First-principles data

When a neutral Mg-on-Cu antisite defect (MgCu) in Mg₄Au₃Cu (R3̄m, rhombohedral) (32 atoms/cell) is calculated with r2SCAN, the density of electronic states g(E) within roughly 0.4 eV on either side of the Fermi level is 0.282 states/eV per atom.
We ran PBEsol on Ti₂N₂S (Cmc2₁, orthorhombic) and found that its volume is 18 A^3/atom.
When a neutral Cr-on-W antisite defect (CrW) in WCr₂ (Fd3̄m, cubic) (24-site supercell, μ_Cr at the Cr-rich limit) is calculated with MACE-MPA-0 (machine-learned potential), the formation enthalpy is 0.8 eV.
We ran PBEsol+DMFT on Nb substituting for Ca in CaAl2O4 (P21/m) (1 in 4) and found that its maximum long-time d-shell magnetic moment in the paramagnetic phase is 1.167 Bohr magnetons and its largest instantaneous d-shell moment m_inst is 1.440 Bohr magnetons.
We ran r2SCAN+rVV10 on neutral O at an interstitial site (Oᵢ) in PtNi₆Sn (P6̄m2, hexagonal) (24-atom supercell, elemental reference states) (remark: doubtful: it includes the strain energy of another functional's geometry) and found that its formation enthalpy is 0.8 eV.
When a (001) film of Au₅Zn₂Ga₂ (slab thickness of about 10 Å, indexed in the ordered cell, Au atoms nearest the surface replaced with Pt) is calculated with LDA, the workfunction is 4.5 eV.
We ran r2SCAN on the (112̄0) facet of BaAuGa₂ (R3̄m, rhombohedral) (4.4 Å slab) and found that its average nearest-neighbor distance ⟨d_NN⟩ is 2.829 angstrom, its slab thickness between the outermost nuclei is 2.460 angstrom and its shortest interatomic distance d_min is 2.584 angstrom.
We ran PBEsol on Ba₂CaMgN₈ (C2, monoclinic) and found that its density of electronic states g(E) within roughly 0.4 eV on either side of the Fermi level is 0.493 states/eV per atom.
We ran PBEsol on a neutral O interstitial in Sr2FeAs2O6 (C2/m) (33-atom cell) and found that its maximum displacement of a host atom from its unrelaxed position is 0.520 angstrom.
We ran r2SCAN on a neutral Ge-site vacancy (VGe) (site 3 of 3) in Ti₅Pt₃Ni₂Ge₅ (C2, monoclinic) (30 atoms/cell) and found that its average outward movement of the atoms coordinating the defect site is 0.007 angstrom and its maximum displacement of a host atom from its unrelaxed position is 0.117 angstrom.
We ran SevenNet-l3i5 (machine-learned potential) on a neutral O-site vacancy (VO) (site 1 of 3) in CaPbHf₂O₆ (Imm2, orthorhombic) (40-atom supercell, elemental reference states) and found that its formation enthalpy is 6.5 eV.
When Sb₂ScBiSe₃Te₃ (Pm, monoclinic) is calculated with r2SCAN+D3(BJ), the mixing enthalpy with respect to R3m Sb₂Sc₂Se₃Te₃ and R3m Sb₂Bi₂Se₃Te₃ is -1.850 meV per atom.
When the (001) facet of AgAl (Fd3̄m, cubic) (8.0 Å slab) is calculated with PBEsol, the workfunction is 4.4 eV.
We ran r2SCAN on F replacing O (FO) (3-fold site) in MgRh₂BiO₆ (R3, rhombohedral) (substitution level 1/24) and found that its a-axis lattice constant is 5.417 angstrom, its lattice constant c is 13.60 angstrom, its average distance from the impurity site to the 3 nearest atoms is 2.141 angstrom and its relative change in volume per atom is 0.898 %.
When a sheet of ordered ReS₀.₅Se₀.₅Te (P1̄, triclinic) (1 ML) is calculated with r2SCAN (remark: doubtful), the electron effective mass is 3.04 mₑ.
We ran PBEsol on the (111) surface of EuTl3 (Pm-3m) (8.2 Å film) and found that its spin polarization near E_F is 43.10 % and its highest spin magnetic moment among all atomic sites is 6.624 Bohr magnetons.
We ran r2SCAN on Pd replacing Co (PdCo) (site 2 of 2) in RhCo₂Ni₃Al₆ (Amm2, orthorhombic) (substitution level 1/4) and found that its density of electronic states g(E) within roughly 0.4 eV on either side of the Fermi level is 0.378 states/eV per atom, its spin polarization near E_F is 0.24 % and its highest spin magnetic moment among all atomic sites is 1.128 Bohr magnetons.
When La₂Ni₂Sn (P4/mbm, tetragonal) is calculated with HSE06, the density of electronic states g(E) within roughly 0.4 eV on either side of the Fermi level is 0.494 states/eV per atom.
We ran rMS-RPBEl on a (010) film of V₂FePt₃ (approximately 11 Å in thickness, {110}-oriented with respect to the parent tetragonal axes) (remark: not the ground state; doubtful) and found that its workfunction is 4.6 eV.
We ran TASK on CsIBr₂ (R3̄m, rhombohedral) and found that its calculated bandgap energy is 2.7 eV.
We ran optPBE-vdW on Ti replacing Sc (TiSc) in ScIrGa₂ (P2₁/m, monoclinic) (substitution level 1/8) and found that its density of electronic states g(E) within roughly 0.4 eV on either side of the Fermi level is 0.587 states/eV per atom.
Experimentally, MoS1.5Se0.5 (alloy, P63/mmc) has an optical gap of 1.79 eV (1 layer, photoluminescence). We ran OFR2 on ordered MoS₁.₅Se₀.₅ (P6̄m2, hexagonal) and found that its calculated widest band gap in the vicinity of the Fermi level is 0.857 eV and its calculated E_LUMO − E_HOMO is 0.857 eV.
When a neutral Al-site vacancy (VAl) (site 2 of 2) in TiPd₄Al₃ (R3̄m, rhombohedral) (32 atoms/cell) is calculated with PBEsol, the density of electronic states g(E) within roughly 0.4 eV on either side of the Fermi level is 0.564 states/eV per atom.
When HfTa₂MoC₄ (I4̄m2, tetragonal) is calculated with HSE06, the c33 is 711.4 GPa, the c44 is 183.4 GPa and the Hill-averaged Poisson ratio is 0.223.
When RuFeAl₂ (Fm3̄m, cubic) is calculated with r2SCAN (remark: doubtful: it includes the strain energy of another functional's geometry), the formation enthalpy is -0.4 eV/atom.
We ran PBEsol on PdBiSe (P2₁3, cubic) and found that its formation enthalpy is -0.4 eV/atom.
We ran WC on the (110) surface of In2PAs (P4/mmm) (13.9 Å film) and found that its density of electronic states g(E) within roughly 0.2 eV on either side of the Fermi level is 0.661 states/eV per atom.
When HoAuPb (F-43m) is measured, the volume is 25.27 Å³/atom (diffraction). We ran r2SCAN on HoAuPb (F-43m) and found that its volume is 27 A^3/atom.
When the (101) facet of MoPt₃Cu₂ (P4/mmm, tetragonal) (10.7 Å slab) is calculated with HSE06, the workfunction is 5.0 eV.
We ran PBEsol on the (101̄0) facet of GdPdIn (P6̄2m, hexagonal) (13.1 Å slab) and found that its average nearest-neighbor distance ⟨d_NN⟩ is 2.821 angstrom, its slab thickness between the outermost nuclei is 11.49 angstrom and its shortest interatomic distance d_min is 2.749 angstrom.
We ran r2SCAN+D3(BJ)-ATM on Cu replacing Zn (Cu_Zn) (site 1 of 2) in Zn₃V₂O₈ (Cmce, orthorhombic) (substitution level 1/6) and found that its net μ_spin per cell is 1 Bohr magnetons and its highest spin magnetic moment among all atomic sites is 0.679 Bohr magnetons.
When the (100) facet of Ta₄Ga₂N (Pbam, orthorhombic) (3.6 Å slab) is calculated with r2SCAN, the surface energy per unit area is 2.6 J m⁻².